Computed values

MgCuHfO4 (space group Imma) by DFT (r2SCAN) => density of states within about 0.4 eV of the Fermi level 0.125 states/eV per atom, spin polarisation near the Fermi level -92.11 %, largest spin moment on one atom 0.705 μB
CrCl3, isolated sheet by DFT (r2SCAN) => calculated band gap 2.5 eV
Ta2NbAl2, (100)-oriented film, ~14 Å thick, indexed on the ordered crystal's axes by DFT (r2SCAN) => density of states within about 0.2 eV of the Fermi level 0.577 states/eV per atom
NbP4 (space group C2/c, No. 15) by DFT (r2SCAN) => volume 17 Å³ per atom
MoAl2 (space group Cmcm), (001) surface, 7.3 Å film by hybrid DFT (HSE06) (remark: doubtful: it includes the strain energy of another functional's geometry) => surface energy 2.5 J/m²
Ta2O5 (space group Pmmn, No. 59) by PBEsol+U => calculated widest gap near the Fermi level 2.390 eV, calculated gap between filled and empty levels 2.390 eV; vs experiment: Ta2O5 (Amm2): band gap = 4.0 eV (powder, diffuse reflectance)
Ta2VN3 (space group P-6m2, No. 187), neutral boron at an interstitial site (B(i)), periodic cell with 24 atoms by PBEsol+DMFT => largest lasting moment of a d shell in the paramagnet 0.156 μB, largest instantaneous moment of a d shell 1.698 μB
Y4AsPSe2 (space group P2/m, No. 10), neutral vacancy on the phosphorus sublattice (V(P)), periodic cell with 32 atoms by DFT (r2SCAN) => density of states within about 0.4 eV of the Fermi level 0.374 states/eV per atom
HfCuGe2(101) (space group P4/nmm, No. 129), 3.5 Å thick by r²SCAN+SOC => density of states within about 0.2 eV of the Fermi level 0.513 states/eV per atom
PtPd4MgGe (space group P4/mmm) by DFT (r2SCAN) => lattice constant a 3.984 Å, lattice constant c 6.961 Å, density 10.79 g/cm³, mean distance to the nearest neighbour 2.582 Å, mean distance from Mg to its 12 nearest neighbours 2.815 Å
CrCoPt2 (space group P4/mmm), neutral Pt-on-Cr antisite, 32-atom cell by DFT-PBEsol (remark: doubtful) => mean outward shift of the defect site's first shell of neighbours 0.042 Å, largest shift of a host atom 0.059 Å
Pd3Au3Ag3In4Sn2 (space group R3, No. 146) by hybrid DFT (HSE06) => calculated band gap 0.0 eV
CaLa2As2 (space group P4/mbm) by hybrid DFT (HSE06) (remark: doubtful: it includes the strain energy of another functional's geometry) => formation energy -1.4 eV per atom
TiO2-II (space group Pbcn), (110) surface, 3.5 Å film by vdW-DF-C09 (remark: doubtful: it includes the strain energy of another functional's geometry) => surface energy 1.1 J/m²; vs experiment: TiO2 (rutile, P42/mnm): mean surface energy = 2.2 J/m² (surface enthalpy)
Ba2SrAu3O6 (space group C2/m) by DFT (r2SCAN) => formation energy -1.5 eV per atom
InAlGaN3 (space group Pmn2_1, No. 31) by PBE0 => calculated band gap 2.9 eV